First-principles data

Task: estimate the DFT-PBEsol result for FeCo2CSn (P4/mmm).
Answer: net magnetic moment μ 0.45 μ_B/atom

Q: What does SevenNet-l3i5 (machine-learned potential) give for PtNiGe (No. 194)?
A: The incompressibility is 182 GPa.

Q: What does DFT (LDA) give for V₃PtZn₈ (No. 123) (remark: not the ground state)?
A: The net magnetic moment μ is 0.00 μ_B/atom.

Q: What does DFT-PBEsol give for TaNbW₂As₈ (No. 8)?
A: The ΔEf is -0.34 eV/atom.

Q: What does DFT-PBEsol give for TiMoN (No. 43)?
A: The density of states N(E) averaged over approximately EF ± 0.4 eV is 0.717 states/eV per atom and the total-energy difference E − E(ordered Imma) is -1.470 meV per atom.

Q: What does EAM (force field) give for face-centered cubic Au?
A: The highest Gamma-point phonon wavenumber of the calculated cell is 121.1 cm^-1.

Task: estimate the DFT-PBEsol result for MnTiO₃-II (at 4 GPa) (remark: doubtful).
Answer: electron effective mass m* 1.92 mₑ

Q: What does AM05 give for TiW (No. 123)?
A: The volume per atom is 16.1 Å³/atom.

Task: estimate the DFT-PBE result for YbReMnSb₂ (No. 156) (+1.5% uniaxial strain along [0001], other dimensions held).
Answer: ⟨dNN⟩ 2.746 Å, min. Sb–1NN distance 2.661 Å and longest Sb–neighbour distance in the first coordination sphere 2.750 Å

Experiment gives SrRuO3 (Pnma) a saturation moment per atom of 0.32 μB.
Task: estimate the PBE+rVV10L result for SrRuO3 (Imma).
Answer: net magnetic moment μ 0.38 μ_B/atom

Task: estimate the DFT-r2SCAN result for cubic Rb₂KInF₆ (+1.2% biaxial strain in the (001) plane).
Answer: calculated VBM–CBM gap 6.19 eV

Task: estimate the DFT-r2SCAN result for Cd4Se3Te (P3m1) (+3% uniaxial strain along [0001]).
Answer: volume per atom 30.7 Å³/atom

Task: estimate the DFT-r2SCAN result for Sc₂GaAlO₆ (No. 187) (-3.6% biaxial strain in the (0001) plane, other dimensions held).
Answer: hole effective mass (harmonic mean over directions) 1.246 mₑ, energy relative to the unstrained structure 48.07 meV per atom and average in-plane stress (tensile positive) -21.16 GPa

As measured, MgWO4 (P2/c) has a formation enthalpy of -1517 kJ/mol (298 K, Kubaschewski's thermochemical tables).
Task: estimate the DFT (LDA) result for MgWO₄ (No. 141) (remark: doubtful: it includes the strain energy of another functional's geometry).
Answer: ΔEf -2.64 eV/atom

Task: estimate the MACE-MPA-0 (machine-learned potential) result for ordered Hf₀.₇₅Ti₀.₂₅N (No. 65) (+2% biaxial strain in the (100) plane).
Answer: volume per atom 11.5 Å³/atom

Q: What does CHGNet 0.3.0 (machine-learned potential) give for In₆MoO₁₂ (No. 148) (remark: without LO-TO splitting)?
A: The highest-frequency Γ mode without LO–TO splitting is 767 cm^-1.

Q: What does PET-MAD-S 1.6 (machine-learned potential) give for ordered Ta₀.₅Nb₀.₅C (No. 174) (at 2 GPa)?
A: The volume per atom is 12.1 Å³/atom.

Q: What does MACE-MPA-0 (machine-learned potential) give for Ga₂AlSb₃ (No. 119) (remark: without LO-TO splitting)?
A: The highest-frequency Γ mode without LO–TO splitting is 289 cm^-1.

Q: What does r²SCAN+D3(BJ) give for InTaSe₄ (No. 187)?
A: The density of states N(E) averaged over approximately EF ± 0.2 eV is 0.747 states/eV per atom.

As measured, unstrained InSe (gamma (layered), R3m) has a highest zone-centre phonon of 227 cm⁻¹ (Raman).
Q: What does optB88-vdW give for gamma-InSe (+3% uniaxial strain along [0001]) (remark: without LO-TO splitting)?
A: The highest-frequency Γ mode without LO–TO splitting is 216 cm^-1.

Q: What does DFT-PBEsol give for Ge4Si3 (R3m) (-2.4% biaxial strain in the (0001) plane)?
A: The energy relative to the unstrained structure is 16.23 meV per atom and the average in-plane stress (tensile positive) is -5.092 GPa.

Task: estimate the DFT (LDA) result for NaCdP (No. 186) (remark: doubtful: the gap is so narrow that the bands may be crossed or inverted).
Answer: calculated minimum vertical band gap 0.143 eV

Q: What does DFT-PBE give for ordered GaP₀.₅As₀.₅ (No. 6) (-1.2% biaxial strain in the (010) plane)?
A: The volume per atom is 22.2 Å³/atom.

Q: What does MACE-MPA-0 (machine-learned potential) give for Hf3Zr2N5 (R-3m)?
A: The volume per atom is 11.9 Å³/atom.

Q: What does HSE06@PBE give for InAl₂N₃ (No. 9) (-2.25% biaxial strain in the (001) plane, other dimensions held)?
A: The calculated minimum vertical band gap is 3.569 eV.

When unstrained ScTe (P63/mmc) is measured, a = 4.097, c = 13.602 Å (293 K, diffraction). When unstrained ScTe (hexagonal, P63/mmc) is measured, the density is 5.65 g/cm³ (298 K).
Task: estimate the DFT-r2SCAN result for ScTe (No. 194) (+1.5% uniaxial strain along [11-20]).
Answer: lattice constant c 13.69 Å, mass density 5.590 g/cm3, ⟨dNN⟩ 2.921 Å, min. Sc–1NN distance 2.900 Å, longest Sc–neighbour distance in the first coordination sphere 2.998 Å and mean strain normal to the load axis -0.484 %

Q: What does DFT-PBEsol give for Ti2SiGe (Pmmm)?
A: The volume per atom is 14.8 Å³/atom.

Q: What does PBE0@PBE give for ordered Sn₀.₇₅Ge₀.₂₅O₂ (No. 47) (+2.25% shear strain between [001] and [010])?
A: The calculated VBM–CBM gap is 2.82 eV.

Task: estimate the HSE06@PBE result for Cs₂Na₂Sb₂O₅ (No. 8).
Answer: calculated minimum vertical band gap 3.909 eV

Q: What does EAM (force field) give for hcp Ag (+2.4% biaxial strain in the (10-10) plane)?
A: The energy relative to the unstrained structure is 8.644 meV per atom and the average in-plane stress (tensile positive) is 3.307 GPa.

Q: What does r²SCAN+rVV10 give for HfSnSe4 (P-3m1)?
A: The volume per atom is 25.8 Å³/atom.

Q: What does DFT-PBE give for ordered Hf₀.₅Ti₀.₅N (No. 160)?
A: The density of states N(E) averaged over approximately EF ± 0.2 eV is 0.379 states/eV per atom and the average Fermi velocity is 4.820 10⁵ m/s.